First-principles data

Within DFT-r2SCAN, rhombohedral NaLiTa2O6 (R3) is found to have a calculated direct band gap of 3.807 eV.
Within revPBE+D3(BJ), SrMgSeTe (R3m) is found to have a lowest zone-center optical phonon frequency (negative if imaginary) of 95.49 1/cm.
tetragonal BaSrF4 (P4/mmm) was studied in TPSS (remark: doubtful), where its hole effective mass (harmonic mean over directions) equals 3.106 mₑ.
NaMoO3 (R-3c) was studied in PW91, where its density of states N(E) averaged over approximately EF ± 0.2 eV equals 0.218 states/eV per atom.
Within DFT-PBEsol, baddeleyite-type TaNO is found to have a Ta-site bond length averaged over the 7 nearest neighbours of 2.088 Å.
Within PET-MAD-S 1.6 (machine-learned potential), α-quartz silica (+1.2% biaxial strain in the (0001) plane) is found to have a mean atomic volume of 13 Å³ per atom. Experiment gives unstrained SiO2 (P3221) a volume of 13.03 Å³/atom (diffraction).
MgAl2ZrO6 (R32) was studied in DFT-PBE, where its calculated direct band gap equals 3.744 eV.
Within DFT-PBEsol, cubic BaCoWSnO6 (F-43m) is found to have a mass density of 7.832 g/cm^3, a mean distance to the closest neighbouring atom of 2.121 Å, a unit-cell parameter a of 7.960 Å and a Co-site bond length averaged over the 6 nearest neighbours of 2.047 Å.